crystal, symmetry, system, method, remark, calculated bandgap [eV], lab value
rock-salt scandium phosphide, -, -, r2SCAN+rVV10, -, 0.0, band gap 1.1 eV (p to d gap)
monoclinic Ag2 Hg1 S1 Sn1 Te3, Cm, 6 GPa, CAM-B3LYP+SOC, -, 2.9, -
rhombohedral ordered Hg0.2Zn0.8S0.2Te0.8, R3m, +0.5% uniaxial deformation along [1-100], HSE06, -, 0.7, -
cubic Cs2 F6 Na1 Zn1, Fm-3m, 4 GPa, r2SCAN, -, 0.0, -
monoclinic O2 Ra1, C2/m, -, PBEsol, -, 2.3, -
TlScF6, R-3, "+3.6% uniaxial strain along [0001], other dimensions held", GLLB-SC, -, 7.0, -
cubic Ir1 Mg1 Ti1 Tl1, F-43m, -, B3LYP, -, 1.5, -
rutile-type ruthenium dioxide, -, (001)-plane biaxial strain: -1.5%, PBEsol+DMFT, -, 0.0, "unstrained RuO2 (P42/mnm): band gap 0 eV (a metal, no gap)"
cubic Li3N (lithium nitride), Pm-3m, +2% uniaxial deformation along [001], DD-r2SCANH, -, 2.2, unstrained Li3N (P6/mmm): band gap 2.2 eV (300 K)
orthorhombic Au2 Mn1, Immm, keeping the MnPt2 lattice, HSE06, -, 0.0, -
trigonal Al1 Se3 Y1, P3m1, -, HSE06+D3(BJ), -, 1.8, -
rhombohedral ordered Sc0.5Al0.5N, R-3m, [1-100]–[11-20] shear strain: +6.75%, LMBJ, -, 1.6, -
ZrAl3-type Pd3In, I4/mmm, -1% biaxial strain in the (100) plane, HSE06, -, 0.0, -
rhombohedral Lu1 N3 W1, R3c, -, DD-r2SCANH, -, 2.4, -
Sc2InAlGa2N6, Pm, -, optB88-vdW, -, 1.1, -
tungstenite (tungsten disulfide), P6_3/mmc, (0001)-plane biaxial strain: -1%, DD-r2SCANH, -, 1.5, "unstrained WS2 (2H, P63/mmc): band gap 1.35 eV (bulk)"
tetragonal Cu2 Mg1 Si1 Te4, I-4, -, PBE0+SOC, -, 1.9, -
Ga2Si2O7, C2/m, -, DD-r2SCANH, -, 7.5, -
V3ReW2P6, P-31m, -, HSE06, -, 0.0, -
rhombohedral Ca1 Mg1 Se2, R3m, -, DD-PBE0+SOC, -, 4.0, -
Ga2O3, R-3, -, r2SCANh, -, 4.3, "Ga2O3 (β, monoclinic): band gap 4.8 eV (approximate)"
LiBF4, Cmcm, -, DD-RSH-CAM, -, 16.5, -
tetragonal Hf1 N2 Zn1, I-42d, -, HLE17, -, 2.9, -
orthorhombic GaAs (gallium arsenide), Cmc2_1, -, HSE12, -, 1.6, "GaAs (cubic, F-43m): band gap 1.42 eV (direct)"
monoclinic Ga4 In1 N4 Sb1, Cm, -, PBEsol, -, 0.0, -
tetragonal Mo1 Ru4 Y3, P4/mmm, -, HSEsol, -, 0.0, -
KInCl3, R3, -0.5% biaxial strain in the (0001) plane, GW (G0W0 from HSE06), -, 4.5, -
rhombohedral Li1 Rb1 Sb1 Tl1, R3m, -, HSE12, -, 0.8, -
monoclinic ordered Cd0.25Hg0.5Zn0.25Te0.75S0.25, Pm, -, HSE06, -, 0.4, -
orthorhombic Au1 K1 S1, Pnma, -, HSE06, -, 3.0, -
trigonal Ca1 Mg6 N6 Sr2, P-31m, -, PBEsol, -, 1.9, -
triclinic F6 K3 Zn1, P-1, (001)-plane biaxial strain: -3%, HSE06, "doubtful: a missing or small moment may come from starting with too little spin, or none", 0.0, -